DFT results

At the DFT-PBE level, a neutral F vacancy in LiF in I4/mmm (under +0.5% of biaxial strain in the (001) plane, 32-atom cell) shows a total spin magnetic moment of the cell of 1 Bohr magnetons and a highest spin magnetic moment among all atomic sites of 0.017 Bohr magnetons.
According to DFT (LDA), the (100) surface of PrOCl (praseodymium oxide chloride) in P4/nmm (3.9-Å-thick slab) has an average distance from each atom to its closest neighbor of 2.420 Å, a film thickness (nucleus to nucleus) of 3.069 Å and a shortest interatomic distance of 2.208 Å.
At the DFT-r2SCAN level, substitutional boron on the silicon site in Ge2Si in P21/m (1 out of 8) (remark: doubtful: it includes the strain energy of another functional's geometry) shows a substitution energy E_sub of 0.81 eV.
According to DFT (LDA), substitutional lithium on the cobalt site in CoNiGe2 in Pmc21 (12.5% Li doping) has a DOS within ~0.4 eV of E_F of 0.371 states/eV per atom.
According to DFT-PBEsol, a neutral vacancy on the gallium sublattice (site 2 of 3) in InGa3O6 in R3 (40-atom host supercell) has a total spin magnetic moment of the cell of 3 Bohr magnetons and a highest spin magnetic moment among all atomic sites of 0.333 Bohr magnetons.
According to HSE06@PBE, Mg3Zn2O5 in Immm has a calculated direct gap E_g,dir of 4.554 eV.
At the PBE+D3(BJ) level, ZrMo3Se3Te5 in Pm shows a lattice parameter a of 6.391 Å, a lattice parameter b of 3.361 Å, a c lattice constant of 13.05 Å, a density of 7.476 g/cm^3, an average distance from each atom to its closest neighbor of 2.647 Å and a conventional unit-cell parameter β of 96.41 deg.
At the MEAM (force field) level, the (11-20) surface of NiAl3 (nickel trialuminide) in R-3m (5.7-Å-thick slab) shows a surface formation energy of 1.15 J/m^2.
At the PET-OMat-S (machine-learned potential) level, hexagonal close-packed nickel (0001) (10.0-Å-thick slab) shows a surface formation energy of 1.95 J/m^2. As measured, Ni (Fm-3m) has a mean surface energy of 1.82 J/m².
According to DFT-PBE, a neutral native sulfur interstitial in Sn2S3Te in Ima2 (24-atom cell, μ_i = μ_i(pure element)) has a formation enthalpy of 0.48 eV.
At the DFT-PBEsol level, the (001) surface of ZrTiO4 (zirconium titanate) in I41/a (7.8-Å-thick slab) shows an average distance from each atom to its closest neighbor of 1.883 Å, a film thickness (nucleus to nucleus) of 7.026 Å and a shortest interatomic distance of 1.842 Å.
According to r2SCAN+rVV10, layered LiTiO2 has a DOS within ~0.4 eV of E_F of 0.397 states/eV per atom.
According to DFT-PBEsol, PtPdSe2S2 (001) in P21/c (11.2-Å-thick slab) has an average distance from each atom to its closest neighbor of 2.280 Å, a film thickness (nucleus to nucleus) of 9.509 Å and a shortest interatomic distance of 2.098 Å.
At the SevenNet-l3i5 (machine-learned potential) level, ThTl3 (111) in Pm-3m (11.0-Å-thick slab) shows a surface formation energy of 0.41 J/m^2.
At the DFT-PBE level, substitutional mercury on the indium site in Fe2Co4InSb in R-3m (1 out of 4) shows a lattice parameter a of 4.244 Å, a c lattice constant of 20.76 Å, an average bond length at the dopant site (14 nearest neighbors) of 2.776 Å and a ΔV/V (per-atom volumes) of 0.060 %.
According to DFT-PBE, the (100) surface of HfTiO4 (hafnium titanate) in P-421m (4.8-Å-thick slab) has an ionisation energy of 7.76 eV.
According to MACE-MPA-0 (machine-learned potential), In2Ga2AlSb3As2 in Cm has a longitudinal wave speed c_L in a polycrystal of 3.912 km/s, a polycrystalline transverse sound velocity of 2.114 km/s and a θ_D from elastic constants of 227.0 K.
According to DFT-PBEsol, a thin (100)-oriented layer of NaAlSi (approximately 8 Å thick, with Tl on the outermost Al sites) has a DOS within ~0.2 eV of E_F of 0.398 states/eV per atom.
At the DFT-r2SCAN level, the (010) surface of InAlN2 in Pna21 (16.6 Å film) shows an ionisation energy of 5.79 eV.
According to rigid-ion Morse (force field), Sr4Al6O13 in I-43m has an atomic volume of 16.2 A^3/atom.
According to DFT-PBE, Ni substituting for Cu in L10 AuCu in P4/mmm (1 in 16) has a DOS within ~0.4 eV of E_F of 0.348 states/eV per atom.
At the DFT (LDA) level, substitutional nitrogen on the oxygen site in a sheet of CdH2O2 (1 out of 14) (remark: doubtful) shows a total spin magnetic moment of the cell of 1 Bohr magnetons.
According to rev-vdW-DF2, substitutional indium on the germanium site (site 3 of 4) in Ge4SSe3 in Pm (1 out of 16) has a calculated widest DOS gap near the Fermi level E_F of 0.420 eV and a calculated electronic gap between occupied and empty levels of 0.000 eV. Experiment gives GeS0.25Se0.75 (alloy, Pnma) a band gap of 1.27 eV (nanostructure, diffuse reflectance).
According to DFT-r2SCAN, CsLiCl2 in P4/nmm has a bulk modulus K of 21 GPa.
According to HSE06@PBE, a neutral Si-on-Ge antisite (site 1 of 2) in GeSiO4 in Cc (24-atom cell) has a calculated widest DOS gap near the Fermi level E_F of 6.140 eV and a calculated electronic gap between occupied and empty levels of 6.140 eV.
According to vdW-DF, KRbNO8Br in F222 (remark: doubtful: the average over energy may be far from the value at the Fermi level itself, and can even change the other way) has a DOS within ~0.4 eV of E_F of 0.625 states/eV per atom.
At the DFT-PBE level, a neutral Zn vacancy (site 2 of 2) in CdZnO2 in P3m1 (32-atom cell) shows an average outward displacement of the defect's nearest neighbors of 0.230 Å and a largest displacement magnitude among host-lattice atoms of 0.243 Å.
At the DFT-PBEsol level, the (110) surface of CdO in F-43m (9.1 Å film) shows an electron affinity (EA) of 5.16 eV.
At the PBE0@PBE level, the (100) surface of NaMgF3 (sodium magnesium trifluoride) in Pnma (11.0-Å-thick slab) shows a calculated band gap of 8.88 eV.
At the DFT-PBEsol level, PtPdGeSi (010) in Pmc21 (18.3-Å-thick slab) shows a surface formation energy of 1.72 J/m^2.
According to DFT-r2SCAN, substitutional nitrogen on the carbon site (site 2 of 3) in HfTaNbC3 in Imm2 (16.7% N doping) has a DOS within ~0.4 eV of E_F of 0.252 states/eV per atom.
According to DFT-PBE, a neutral vacancy on the hafnium sublattice in HfZrO4 (hafnium zirconate) in P-4m2 (24-atom host supercell) has an average outward displacement of the defect's nearest neighbors of 0.110 Å and a largest displacement magnitude among host-lattice atoms of 0.205 Å.